Simulation summary

r2SCAN predicts that La$_3$P$_2$Te [Immm, no. 71] has a volume of 29.9 Å³/atom.
LDA gives In5P4As [Imm2] a volume of 25.4 Å³/atom.
rigid-ion Morse (force field) gives Ba$_3$Sc$_4$O$_9$ [R-3, no. 148] a volume of 14.6 Å³/atom.
PBEsol+U gives Pb$_4$ZnS$_5$ [I-4m2, no. 119] a volume of 30.5 Å³/atom.
MS0 predicts that SrLaRu$_2$Ge$_2$ [P4mm, no. 99] has a volume of 22.6 Å³/atom.
PBEsol gives Sc$_2$ZrTiIn$_2$ [P-3m1, no. 164] a volume of 21.0 Å³/atom.
r2SCAN gives HfSn$_2$PtS$_8$ [C2/m, no. 12] ((100) plane strained biaxially by +3%) a volume of 23.5 Å³/atom.
MACE-MPA-0 (machine-learned potential) predicts that gallium monophosphide [P4$_2$/mnm, no. 136] has a volume of 21.9 Å³/atom. In the lab, GaP (F-43m) shows a volume of 20.24 Å³/atom (diffraction).
LDA predicts that IrAsTe [Pmn2$_1$, no. 31] has a volume of 20.1 Å³/atom.
PET-OMAD-S (machine-learned potential) gives K$_4$ZnBiSb [R3m, no. 160] a volume of 42.4 Å³/atom.
SCAN+rVV10 gives BaAg$_2$SnS$_2$Te$_2$ [C2, no. 5] a volume of 28.9 Å³/atom.
PBEsol gives CoGa$_2$ [P4/mmm, no. 123] ((110) plane strained biaxially by -1%) a volume of 14.3 Å³/atom.
PET-OMat-S (machine-learned potential) gives FeIr$_4$Ge$_3$ [P4/mmm, no. 123] a volume of 14.5 Å³/atom.
PET-OMat-S (machine-learned potential) gives wurtzite-derived Zn$_2$PN$_3$ (-1% [100] uniaxial strain) a volume of 10.7 Å³/atom.
MACE-MPA-0 (machine-learned potential) gives Fe$_2$InB$_2$ [Cmmm, no. 65] (remark: not the ground state) a volume of 10.4 Å³/atom.
HSE12s predicts that SrMgHfPt2 [I-4m2] has a volume of 22.6 Å³/atom.
PBEsol predicts that KCuH2 [C2/m] (+3% uniaxial strain along [001]) has a volume of 15.8 Å³/atom.
Stillinger-Weber (force field) gives HgZn2SeTe2 [Imm2] (+0.5% uniaxial strain along [010]) a volume of 28.2 Å³/atom.
MS1 predicts that Zr$_2$CSb [P6$_3$/mmc, no. 194] has a volume of 17.8 Å³/atom.
vdW-DF2 predicts that YCoH$_6$ [R-3m, no. 166] has a volume of 8.0 Å³/atom.
rVV10 predicts that BiHBr$_2$ [P6$_3$/mmc, no. 194] has a volume of 24.3 Å³/atom.
mBEEF gives BaAg$_2$ [P6/mmm, no. 191] a volume of 30.7 Å³/atom. In experiments on BaAg2 (Imma), the volume is 28.16 Å³/atom (diffraction).
r2SCAN predicts that In4Ga2As3PSb2 [P1] has a volume of 28.0 Å³/atom.
r²SCANh predicts that SrNiF6 [R-3m] has a volume of 12.0 Å³/atom. In experiments on SrNiF6 (R-3m), the volume is 12.02 Å³/atom (diffraction).
vdW-DF2 gives Au$_2$MgSiS$_4$ [Pmn2$_1$, no. 31] a volume of 24.1 Å³/atom.
HSE06+D3 predicts that Al$_2$TeSBr$_2$ [P-1, no. 2] has a volume of 31.4 Å³/atom.
mBEEF gives Cu$_2$InAlS$_4$ [I-42m, no. 121] a volume of 19.8 Å³/atom.
vdW-DF3-opt1 gives aluminium nitride [Fm-3m, no. 225] ((001) plane strained biaxially by -0.5%) a volume of 8.3 Å³/atom. Experiment gives unstrained AlN (P63mc) a volume of 10.43 Å³/atom (diffraction).
PET-OMAD-S (machine-learned potential) predicts that HfSn$_2$GeO$_8$ [Cmmm, no. 65] has a volume of 11.5 Å³/atom.
Hartree-Fock predicts that AgLiCdSiS$_4$ [I-4, no. 82] has a volume of 23.6 Å³/atom.
PET-MAD-S 1.6 (machine-learned potential) gives AuPd [I4$_1$/amd, no. 141] a volume of 16.3 Å³/atom.
vdW-DF-cx predicts that CdO [P3m1] has a volume of 16.1 Å³/atom. Experimentally, CdO (Fm-3m) has a volume of 12.94 Å³/atom (diffraction).